DFT results

trigonal AuI (space group P3̄m1) / r²SCAN+D3(BJ) (remark: without LO-TO splitting) / ω_max(Γ) 125 cm⁻¹
cubic Ag₃PS₄ (space group P4̄3m), +0.5% biaxial strain in the (111) plane / HSE06 / volume per atom 22.3 A^3/atom; vs lab value: unstrained Ag3PS4 (Pmn21): volume 21.32 Å³/atom (diffraction)
rhombohedral LaIn₄AgS₈ (space group R3m) / HSE06 / volume per atom 24.4 A^3/atom
HgGaAlS3Se (space group P1) / r²SCAN / volume per atom 23.6 A^3/atom
orthorhombic NbCo₅ (space group Cmmm) / LDA / net magnetization 0.76 μ_B/atom
monoclinic Ba₃Sr₅Sn₁₆ (space group Pm) / HSE06 / mixing enthalpy with respect to Pnma BaSn₂ and Pnma SrSn₂ 22.40 meV atom⁻¹
tetragonal BeCd₂Hg₂Se₅ (space group I4̄m2) / PET-OMat-S (machine-learned potential) / Voigt–Reuss–Hill shear modulus 17.78 GPa / aggregate Young's modulus Y (VRH) 47.41 GPa / elastic modulus C11 71.66 GPa / elastic modulus C12 25.62 GPa / elastic modulus C13 41.65 GPa / elastic modulus C33 67.97 GPa
tetragonal YGaO₂S (space group P4mm) / GGA-PBEsol (remark: without LO-TO splitting) / ω_max(Γ) 555 cm⁻¹